{"compound": "tetragonal CaAuCuSi2", "space_group": "I-4m2", "method": "DFT-PBEsol", "calculated energy band gap [eV]": 0.0}
{"compound": "Li2CdZnAs2", "space_group": "R3m", "method": "DFT-PBEsol", "ΔEf [eV atom⁻¹]": -0.5}
{"compound": "L12 Fe3Ge", "system": "(001)-plane biaxial strain: -0.8%", "method": "mBEEF", "net spin moment [Bohr magnetons per atom]": 1.9, "lab value": "unstrained Fe3Ge (cubic, Pm-3m): saturation moment per atom = 1.65 μB"}
{"compound": "hexagonal Zn3Cu", "space_group": "P63/mmc", "method": "SOGGA", "near-Fermi-level density of states (DOS, window half-width ≈ 0.2 eV) [states/eV per atom]": 0.246}
{"compound": "tetragonal CdZn5S6", "space_group": "P-4m2", "method": "DFT-r2SCAN", "remark": "without LO-TO splitting", "ω_max(Γ) [cm⁻¹]": 334}
{"compound": "monoclinic AuPdIn2", "space_group": "Pm", "method": "DFT-HSE06", "ΔEf [eV atom⁻¹]": -0.4}
{"compound": "rhombohedral PtFe2Ni", "space_group": "R-3m", "method": "LDA (VWN)", "net spin moment [Bohr magnetons per atom]": 1.6}
{"compound": "tetragonal ScPd5Si", "space_group": "P4/mmm", "method": "PBEsol+SOC", "near-Fermi-level density of states (DOS, window half-width ≈ 0.2 eV) [states/eV per atom]": 0.181}
{"compound": "Ta5Cr", "space_group": "C2/m", "method": "DFT-r2SCAN", "remark": "without LO-TO splitting", "ω_max(Γ) [cm⁻¹]": 238}
{"compound": "hexagonal In3P2As", "space_group": "P63mc", "method": "DFT-HSE06", "calculated minimum direct energy gap [eV]": 1.007, "mh* (harmonic average over directions) [m_0]": 0.172}
{"compound": "monoclinic YTl2BiSeS3", "space_group": "Pm", "method": "SevenNet-0 (machine-learned potential)", "GH [GPa]": 15.71, "polycrystalline Young's modulus (Hill) [GPa]": 41.49, "frequency of the highest optical mode at Γ in the computed cell [cm⁻¹]": 230.1, "mixing enthalpy with respect to P2/m YTl2BiS4 and P2/m YTl2BiSe4 [meV atom⁻¹]": 5.492, "Poisson's ratio νH in the Hill approximation": 0.320, "longitudinal sound speed in the polycrystalline material [km s⁻¹]": 3.020}
{"compound": "BaHgSe2", "space_group": "Amm2", "system": "+1% uniaxial strain along [100]", "method": "DFT-r2SCAN", "longest Se bond length in the first coordination shell [Å]": 2.658, "mean lateral strain ε_lat [%]": -0.265}
{"compound": "monoclinic CsGaSe2", "space_group": "C2/c", "method": "DFT-HSE06", "calculated energy band gap [eV]": 3.5}
{"compound": "cubic ScHfMo4", "space_group": "F-43m", "system": "5 GPa", "method": "r2SCAN+SOC", "near-Fermi-level density of states (DOS, window half-width ≈ 0.2 eV) [states/eV per atom]": 0.695}
{"compound": "orthorhombic SiPtO4", "space_group": "Cmmm", "method": "DFT-r2SCAN", "conduction-band effective mass [m_0]": 0.35}
{"compound": "SrZrSi2O7", "space_group": "C2", "method": "MS2", "mh* (harmonic average over directions) [m_0]": 2.699}
{"compound": "cubic LiMgRhH6", "space_group": "F-43m", "method": "DFT-r2SCAN", "static k value": 14}
{"compound": "γ-tungstic oxide", "system": "5 GPa", "method": "DFT-r2SCAN", "cell volume per atom [Å³/atom]": 12, "lab value": "WO3 (P21/c) at ambient pressure: volume = 13.24 Å³/atom (diffraction)"}
{"compound": "rhombohedral SrCaPI", "space_group": "R3m", "method": "PET-OMAD-S (machine-learned potential)", "ΔEf [eV atom⁻¹]": -1.5}
{"compound": "rhombohedral MoV2S6", "space_group": "R-3", "method": "DFT (LDA)", "near-Fermi-level density of states (DOS, window half-width ≈ 0.2 eV) [states/eV per atom]": 0.621}
{"compound": "monoclinic InGaTlSb3", "space_group": "Cc", "method": "PET-MAD-S 1.6 (machine-learned potential)", "bulk modulus K [GPa]": 43}
{"compound": "cubic CeAu2Cd", "space_group": "Fm-3m", "method": "DFT-PBEsol", "spin polarisation of the electronic states near the Fermi level [%]": 42.40}
{"compound": "trigonal In5BAs2Sb4", "space_group": "P3m1", "method": "DFT-r2SCAN", "lowest zone-center optical phonon frequency (negative if imaginary) [cm⁻¹]": 16.67}
{"compound": "tetragonal TiCo4Al3", "space_group": "I4/mmm", "method": "DFT-PBEsol", "near-Fermi-level density of states (DOS, window half-width ≈ 0.2 eV) [states/eV per atom]": 0.641, "spin polarisation of the electronic states near the Fermi level [%]": 43.42, "GH [GPa]": 84.20, "polycrystalline Young's modulus (Hill) [GPa]": 220.6, "C11 [GPa]": 338.9, "C12 [GPa]": 68.81}
{"compound": "trigonal Ti4V2CN5", "space_group": "P3m1", "method": "DFT-r2SCAN", "ΔEf [eV atom⁻¹]": -1.4}
{"compound": "rhombohedral CsK2Al3Bi3H3", "space_group": "R3", "method": "DFT-PBEsol", "bulk modulus K [GPa]": 24}
{"compound": "beta-cristobalite-type germanium oxide", "space_group": "I-42d", "system": "+2.4% [001] uniaxial strain, lateral dimensions fixed", "method": "HSE06+BSE", "binding energy of the lowest zero-momentum exciton [eV]": 1.180, "EX (lowest bright state) [eV]": 4.739, "BSE refractive index at 589 nm": 1.691, "lab value": "unstrained GeO2 (amorphous): refractive index = 1.607 (at 589 nm)"}
{"compound": "tetragonal ordered Ga0.75Al0.25Sb", "space_group": "P-4m2", "method": "DFT-r2SCAN", "remark": "doubtful: two programs disagree under PBEsol", "lattice thermal conductivity in the c direction at room temperature [W/(m K)]": 35.85}
{"compound": "MgZnSe2", "space_group": "Pmn21", "method": "PET-OMAD-S (machine-learned potential)", "remark": "doubtful: it relaxed to a cell whose proportions differ from the given one's by over 8%", "cell volume per atom [Å³/atom]": 22}
{"compound": "tetragonal BaAuSn2Ge", "space_group": "I4mm", "method": "DFT (LDA)", "near-Fermi-level density of states (DOS, window half-width ≈ 0.4 eV) [states/eV per atom]": 0.268, "frequency of the highest optical mode at Γ in the computed cell [cm⁻¹]": 205.2}
{"compound": "trigonal InGa2AlP4", "space_group": "P3m1", "method": "DFT-HSE06", "calculated energy band gap [eV]": 1.9}
{"compound": "monoclinic MgCd2HgTe4", "space_group": "P2/m", "method": "PET-OMat-S (machine-learned potential)", "ΔEf [eV atom⁻¹]": -0.3}